Simulation summary

trigonal titanium(IV) sulfide (TiS2) in P-3m1, No. 164 by LDA -> E_f -1.55 eV/atom [experiment: formation enthalpy = -407 kJ/mol, or -1.406 eV/atom (powder, thermochemical tables of Kubaschewski et al.)]
trigonal ordered In0.5Ga0.5Bi in P3m1, No. 156, (11-20) face, 9.2 Å thick film by PBE (remark: doubtful: it includes the strain energy of another functional's geometry) -> surface energy σ 0.22 J/m2
orthorhombic TiPt3 in Cmmm, No. 65, biaxially strained by -0.5% in the (110) plane by PBEsol -> electronic DOS in a window of about ±0.4 eV centered on the Fermi energy 0.563 states/eV per atom
Sn2GeSiO8 in C2/m by PBEsol -> m_h* (harmonic average over directions) 1.702 m0
trigonal ordered CdSe0.5Te0.5 in P3m1, No. 156 by PBEsol -> a 4.442 angstrom, lattice constant c 7.275 angstrom, density 5.761 g/cm^3, average nearest-neighbor distance 2.679 angstrom, average distance from Cd to its 4 nearest neighbors 2.725 angstrom
trigonal BaCd2Sb2 in P-3m1, No. 164, (11-20) face, 4.9 Å thick film by PBE+D4 (remark: doubtful: it includes the strain energy of another functional's geometry) -> surface energy σ 0.53 J/m2
rhombohedral InGaSe3 in R3m, No. 160, free-standing 2D crystal, 1-layer-thick film by LDA -> m_h* (harmonic average over directions) 0.435 m0
GeSb2Te4 in R-3m, (10-11) surface, 3.7 Å film by PW91 -> electronic DOS in a window of about ±0.2 eV centered on the Fermi energy 0.501 states/eV per atom